DFT results

AgAlS2 (silver aluminum sulfide) in P3m1 by the RPA on the volume (on r2SCAN's orbitals) -> V_RPA 18.30 Å3/atom; vs expt.: volume 18.14 Å³/atom (diffraction)
MnCo3 in Fm-3m by DFT-r2SCAN -> bulk modulus K 186 GPa
diamond-cubic Ge in Fd-3m by DFT-r2SCAN -> density ρ 5.28 g/cm^3, energy above the lowest-energy combination of other phases 1 meV/atom, E_coh per atom 3.88 eV per atom; vs expt.: density 5.33 g/cm³ (cubic, 298 K), cohesive energy 3.9 eV per atom (sublimation energy)
AlSiP3 in Pnma by DFT-r2SCAN -> average volume per atom 17.8 Å3/atom; vs expt.: volume 17.61 Å³/atom (diffraction)
CuScS2 in P3m1 by r2SCAN+rVV10 -> E_f -1.50 eV per atom
Ba2Sb2O7 in Imma by DFT-r2SCAN -> net spin moment 0.00 μB per atom
CuAl2-type iron distannide by DFT-r2SCAN -> density ρ 8.45 g/cm^3, energy above the lowest-energy combination of other phases 124 meV/atom, E_coh per atom 3.60 eV per atom, Fermi-level density of states 0.18 per eV per atom
Ti3PbC2 in P63/mmc by DFT-r2SCAN -> density ρ 7.58 g/cm^3, energy above the lowest-energy combination of other phases -17 meV/atom, E_coh per atom 6.16 eV per atom, Fermi-level density of states 0.34 per eV per atom
Sr3Sc4O9 in R3 by DFT-r2SCAN -> net spin moment 0.00 μB per atom
orthorhombic magnesium germanium nitride by an optimally tuned hybrid (PBE-based) -> tuned short-range Fock exchange fraction α 24.5 %, Wannier spread Ω of the orbital used for tuning 1.35 Å²
LaMnSbO6 in P312 by DFT-r2SCAN -> shear modulus 61 GPa, Young's modulus of elasticity 161 GPa
(100) Zr4Co2In5 surface in P2/m by DFT-r2SCAN -> specific surface energy 1.18 J/m2